r²SCAN run on orthorhombic Y3Cu4Ge4 in No. 71 finished: volume = 17.5 Å³ per atom
r²SCAN+D4 run on triclinic P3O2F11 in No. 1 finished: volume = 14.0 Å³ per atom
r²SCAN run on Hf4O5S3 in R3 finished: volume = 14.6 Å³ per atom
r²SCAN+rVV10 run on rhombohedral LiCrVTe3 in No. 148 finished: volume = 22.9 Å³ per atom
r²SCAN run on hexagonal RaPt in No. 194 finished: volume = 32.5 Å³ per atom
r²SCAN run on monoclinic Mg5Tl in No. 8 finished: volume = 23.5 Å³ per atom
r²SCAN run on cubic Mn2VAl in No. 225 finished: volume = 13.9 Å³ per atom
r²SCAN+rVV10 run on C7H2NBr3 in P21/m finished: volume = 16.0 Å³ per atom; vs experimental value: volume = 16.62 Å³/atom (173 K, diffraction)
HSEsol run on rhombohedral KLaTe2 in No. 166 finished: volume = 38.0 Å³ per atom; vs experimental value: volume = 38.36 Å³/atom (diffraction)
GGA-PBE run on tetragonal silicon dicarbodiimide in No. 118 finished: volume = 20.2 Å³ per atom
r²SCAN run on tetragonal chromium(II) selenide in No. 129 finished: volume = 22.8 Å³ per atom; vs experimental value: CrSe (P63/mmc): volume = 17.97 Å³/atom (diffraction)
r²SCAN+rVV10 run on monoclinic NH4FeSe2 in No. 12 finished: volume = 13.7 Å³ per atom
r²SCAN+rVV10 run on orthorhombic RaMnO2 in No. 63 finished: volume = 17.3 Å³ per atom
r²SCAN+rVV10 run on rhombohedral Ag5Ta2Nb3S10 in No. 160 finished: volume = 17.9 Å³ per atom
r²SCAN+rVV10 run on rhombohedral NaMg2Zn2Sb3 in No. 166 finished: volume = 26.2 Å³ per atom
r²SCAN run on tetragonal SmAu2Ge2 in No. 139 finished: volume = 20.1 Å³ per atom
GGA-PBE run on RbZn4Sb3 in R-3m finished: volume = 28.3 Å³ per atom
GGA-PBE run on monoclinic Cs2SiTe3 in No. 12 finished: volume = 48.1 Å³ per atom
GGA-PBE run on tetragonal PrSiB3 in No. 127 finished: volume = 13.1 Å³ per atom
r²SCAN+U run on MgMnO3 in R3c finished: volume = 9.5 Å³ per atom
r²SCAN run on tetragonal Mg2CrH8 in No. 121 finished: volume = 7.5 Å³ per atom
r²SCAN run on triclinic Na2Ag2F13 in No. 1 finished: volume = 14.3 Å³ per atom
r²SCAN+rVV10 run on monoclinic Tl2Pb3Se4 in No. 12 finished: volume = 30.9 Å³ per atom
r²SCAN run on tetragonal MnTcF6 in No. 102 finished: volume = 14.1 Å³ per atom